DFT results

[r²SCAN] tetragonal NiIrAs in #129: cell volume per atom = 13.3 A^3/atom
[r²SCAN] trigonal Li3HoSb2 in #164: cell volume per atom = 21.1 A^3/atom
[r²SCAN] rhombohedral Mg2ZnNpO6 in #146: cell volume per atom = 11.4 A^3/atom
[r²SCAN] IrPdZn4 in C2/m: cell volume per atom = 13.8 A^3/atom
[r²SCAN] quaternary Heusler MnFeNiGa in F-43m: cell volume per atom = 12.2 A^3/atom
[r²SCAN] tetragonal Sc2NiIr3Si4 in #115: cell volume per atom = 15.3 A^3/atom
[r²SCAN+U] Cr5O9 in P-1: cell volume per atom = 9.7 A^3/atom
[r²SCAN] tetragonal GdLuCu2O2Te2 in #99: cell volume per atom = 18.5 A^3/atom
[r²SCAN] orthorhombic NiRuRh4 in #47: cell volume per atom = 13.3 A^3/atom
[r²SCAN] NaEu3(SO4)4 in Pm: cell volume per atom = 12.3 A^3/atom
[r²SCAN] tetragonal La2Pt3GeSi4 in #115: cell volume per atom = 18.5 A^3/atom
[r²SCAN] tetragonal CaZn2AlSi in #119: cell volume per atom = 18.1 A^3/atom
[r²SCAN] tetragonal Ca2RhPdN in #123: cell volume per atom = 18.5 A^3/atom
[r²SCAN] orthorhombic K3PtO2 in #58: cell volume per atom = 22.1 A^3/atom
[r²SCAN] hexagonal UAuSi in #187: cell volume per atom = 21.3 A^3/atom [measured: volume 20.18 Å³/atom (diffraction)]
[r²SCAN+rVV10] monoclinic C12H6F6N2O in #15: cell volume per atom = 10.5 A^3/atom
[r²SCAN] orthorhombic Sr3Ga2Si2 in #71: cell volume per atom = 26.9 A^3/atom
[r²SCAN] monoclinic ordered Rb0.75Na0.25Si in #14: cell volume per atom = 33.4 A^3/atom
[r²SCAN] tetragonal PaCuPO in #129: cell volume per atom = 14.8 A^3/atom
[r²SCAN] monoclinic Y6BiP3S2 in #12: cell volume per atom = 23.8 A^3/atom
[r²SCAN] monoclinic Y6MgAl3 in #11: cell volume per atom = 26.1 A^3/atom
[r²SCAN] orthorhombic CuAl in #59: cell volume per atom = 13.2 A^3/atom [measured: CuAl (C2/m): volume 14.03 Å³/atom (diffraction)]
[r²SCAN] orthorhombic Zr4CuC2 in #63: cell volume per atom = 16.1 A^3/atom
[r²SCAN] tetragonal DyFe4Al8 in #139: cell volume per atom = 14.6 A^3/atom
[r²SCAN] tetragonal CaY2In2 in #127: cell volume per atom = 29.4 A^3/atom
[r²SCAN] tetragonal TiNbPt6 in #123: cell volume per atom = 15.4 A^3/atom
[r²SCAN] MnCo2Sn3 in Cmmm: cell volume per atom = 17.9 A^3/atom
[r²SCAN+rVV10] KNpPuCl6 in P-31c: cell volume per atom = 32.3 A^3/atom
[r²SCAN] hexagonal DyMnGa in #189: cell volume per atom = 20.4 A^3/atom
[r²SCAN+rVV10] rhombohedral FrK2Ag3Sb2 in #166: cell volume per atom = 32.2 A^3/atom
[r²SCAN+rVV10] monoclinic K2YSbTe4 in #10: cell volume per atom = 35.1 A^3/atom
[r²SCAN+U] tetragonal RaFe2AmO5 in #129: cell volume per atom = 13.9 A^3/atom